Calculated properties

We ran mBJ on triclinic Ag2AsO6Ta [P-1, #2] (at the lattice parameters of Ag2VAsO6) and found that its calculated bandgap is 3.0 eV.
When tetragonal AlI4Li [I-4, #82] ((100) biaxial strain, ε = -1.5%) is calculated with r2SCAN, the volume is 41 Å^3/atom.
In the lab, unstrained O2Si (P3221) shows a volume of 12.56 Å³/atom (diffraction). We ran PBEsol on orthorhombic O2Si [Ibam, #72] ((010) biaxial strain, ε = -2.4%) and found that its volume is 13 Å^3/atom.
Measurements on AgSTl (phase not stated) find a formation enthalpy of -72.9 kJ/mol (298 K, EMF). We ran MACE-MPA-0 (machine-learned potential) on tetragonal AgSTl [P4/nmm, #129] (remark: doubtful: it includes the strain energy of another functional's geometry) and found that its formation energy per atom is -0.2 eV atom⁻¹.
When tetragonal AsIn3P2 [P-4m2, #115] is calculated with HSE06, the calculated bandgap is 1.0 eV.
When rhombohedral AuCrS2 [R-3m, #166] ((10-10)-plane biaxial strain: +2%, cell clamped out of plane) is calculated with r2SCAN50, the maximum local spin moment is 3.063 μ_B, the ΔE vs. the undeformed cell is 13.59 meV per atom and the mean in-plane stress (negative in compression) is 5.387 GPa.
We ran BEEF-vdW on orthorhombic AgAu5 [Cmmm, #65] (under uniaxial strain of -1% in the [010] direction) and found that its density of states within about 0.2 eV of the Fermi energy is 0.301 states/eV per atom, its ΔE vs. the undeformed cell is 0.227 meV per atom and its uniaxial stress (+ tensile, − compressive) is -0.233 GPa.
When rhombohedral CaGaIrZn [R3m, #160] is calculated with PET-OMAD-S (machine-learned potential), the formation energy per atom is -0.4 eV atom⁻¹.
When orthorhombic O4RhScZn [Imma, #74] ((100) biaxial strain, ε = +1.5%) is calculated with evGW0@r2SCAN, the calculated bandgap is 2.4 eV.
When rhombohedral Mg3O7Zn4 [R3m, #160] is calculated with r2SCAN, the volume is 12 Å^3/atom.
We ran HSE06 on tetragonal AuMn3N [P-4m2, #115] and found that its volume is 14 Å^3/atom.
When monoclinic O8Ta2W [Cm, #8] ((001) biaxial strain, ε = +1.5%) is calculated with SevenNet-0 (machine-learned potential), the lowest ω_opt(Γ) (< 0 if imaginary) is -153.6 cm-1.
When tetragonal GaLa4Mg [P4/mmm, #123] is calculated with BEEF-vdW, the formation energy per atom is -0.2 eV atom⁻¹.
When cubic GaGeIr [F-43m, #216] is calculated with SevenNet-l3i5 (machine-learned potential), the bulk modulus K is 145 GPa.
When tetragonal In5P4Sb [I-4m2, #119] ((001) biaxial strain, ε = -2%) is calculated with HSE06, the calculated bandgap is 0.7 eV.
We ran r2SCAN on cubic AgC4GaN4 [P-43m, #215] and found that its calculated bandgap is 4.4 eV.
We ran LDA on trigonal Al2LaLuO6 [P3m1, #156] and found that its calculated bandgap is 2.7 eV.
We ran PBEsol on tetragonal AgSc2Zn [P4/mmm, #123] and found that its elastic stiffness constant C13 is 69.05 GPa, its elastic stiffness constant C33 is 123.1 GPa, its elastic stiffness constant C44 is 60.29 GPa, its unscreened plasma energy averaged over polarisation directions is 3.567 eV, its bare in-plane plasma frequency ω_p,ab is 3.820 eV and its unscreened plasma frequency along c is 2.999 eV.
Experiment gives unstrained MnSi (cubic B20, P213) an ordered moment of 0.4 μB (for Mn, 0 K). We ran LDA on B20 MnSi [P2_13, #198] ((001) biaxial strain, ε = +2.25%) and found that its density of states within about 0.2 eV of the Fermi energy is 0.783 states/eV per atom, its spin polarization ratio near the Fermi energy is 7.27 % and its maximum local spin moment is 1.943 μ_B.
When trigonal CNNb2Ta2 [P3m1, #156] ((11-20) biaxial strain, ε = +2%) is calculated with r2SCAN (remark: without LO-TO splitting), the highest-frequency Γ mode without LO–TO splitting is 638 cm-1.
We ran PET-OMat-S (machine-learned potential) on cubic AlF6Y [Fm-3m, #225] and found that its arithmetic mean of the Voigt and Reuss shear moduli is 44.10 GPa, its VRH Young's modulus is 114.2 GPa, its elastic stiffness constant C11 is 240.3 GPa, its elastic stiffness constant C12 is 18.87 GPa, its elastic stiffness constant C44 is 21.13 GPa and its Voigt-Reuss-Hill Poisson ratio ν_VRH is 0.295.
When LaInTe2 [R3m] is calculated with PBEsol, the electron effective mass is 0.51 m0.
When tetragonal Al3As5In2 [I-4m2, #119] (at 2 gigapascals) is calculated with r2SCAN+SOC, the calculated minimum direct band gap is 1.480 eV.
When orthorhombic As2B3In2Sb3 [Imm2, #44] is calculated with SCAN+rVV10, the volume is 22 Å^3/atom.
When rhombohedral Mg3STe3Zn [R3m, #160] is calculated with B3LYP, the calculated bandgap is 2.8 eV.
When beta-GeO8P2Sr (under uniaxial strain of +1% in the [010] direction) is calculated with r2SCAN, the longest Ge–neighbour distance in the first coordination sphere is 1.900 Å and the strain averaged over the two transverse directions is -0.363 %.
We ran MACE-MPA-0 (machine-learned potential) on rhombohedral Ga3O6Sc [R-3, #148] and found that its formation energy per atom is -2.3 eV atom⁻¹.
When orthorhombic HgLaS2 [Pmma, #51] is calculated with PBEsol, the lowest ω_opt(Γ) (< 0 if imaginary) is -206.2 cm-1.
When AlSe [R3m] is calculated with rev-vdW-DF2, the volume is 25 Å^3/atom.
We ran MACE-MPA-0 (machine-learned potential) on CuZn2GaTe4 [I-42m] (+1.6% biaxial strain in the (100) plane) (remark: without LO-TO splitting) and found that its highest-frequency Γ mode without LO–TO splitting is 182 cm-1.
We ran PBEsol on triclinic Cl5FGaTl [P1, #1] and found that its bulk modulus K is 28 GPa.
We ran HSE06 on tetragonal AgCl4In [I-4, #82] (at the lattice parameters of NaInCl4) (remark: doubtful: it relaxed to a cell whose proportions differ from the given one's by over 8%) and found that its lowest ω_opt(Γ) (< 0 if imaginary) is 25.70 cm-1.